* cubic Cr1 Ru1 (Pm-3m): GGA-PBEsol elastic constant C12 252.4 GPa, elastic constant C44 143.7 GPa, largest spin moment on one atom 1.678 μB, Poisson's ratio (Hill average) 0.399
* Cu2CdSnO4 (C2): rev-vdW-DF2 net moment 0.0 μB per atom
* MnPd6In (Cmmm): GGA-PBEsol density 11.16 g/cm³, mean distance to the nearest neighbour 2.741 Å, lattice constant a 5.569 Å, lattice constant b 15.47 Å, lattice constant c 5.582 Å
* monoclinic Cu2 O10 P2 U1 (C2/m): GGA-PBEsol lattice constant a 14.12 Å, lattice constant b 5.775 Å, lattice constant c 5.040 Å, density 4.968 g/cm³, mean distance to the nearest neighbour 1.651 Å, β of the conventional cell 107.3 ° [experimental value: a = 14.04, b = 5.76, c = 5.028 Å (on the paper's own axes)]